DFT results

CdHg2ZnTe4 in R3m, keeping the PbHg2ZnTe4 lattice | DFT (LDA) | calculated band-gap energy 0.00 eV
ordered Sc0.2Al0.8N in Immm, biaxial ε∥ = -3.6%, (001) plane | DFT-HSE06 | calculated band-gap energy 2.62 eV [experiment: Sc0.2Al0.8N (wurtzite, P63mc): band gap 5.4 eV (film, optical absorption)]
MnP-type NiSi in Pnma, +2.25% shear strain between [001] and [010] | DFT-HSE06 | calculated band-gap energy 0.00 eV [experiment: unstrained NiSi (Pnma): band gap 0 eV (a metal, no gap)]
CdIn2S4 in R-3m | rSCAN | calculated band-gap energy 1.04 eV [experiment: CdIn2S4 (thiospinel, Fd-3m): band gap 2.3 eV (powder, UV-vis/NIR diffuse reflectance)]
HfZrSeO5 in Pm, uniaxial strain ∥ [010]: -1.5% | r²SCAN50 | calculated band-gap energy 4.32 eV
ZrIrCo4 in F-43m, uniaxial strain ∥ [001]: +0.5% | DFT-r2SCAN | calculated band-gap energy 0.00 eV
SbTeSe3 in P2_1/m, at a pressure of 3 GPa | DFT-HSE06 | calculated band-gap energy 0.00 eV
Sc3Y2Ga2N7 in R3m, keeping the Sc3In2Ga2N7 lattice | WC | calculated band-gap energy 0.26 eV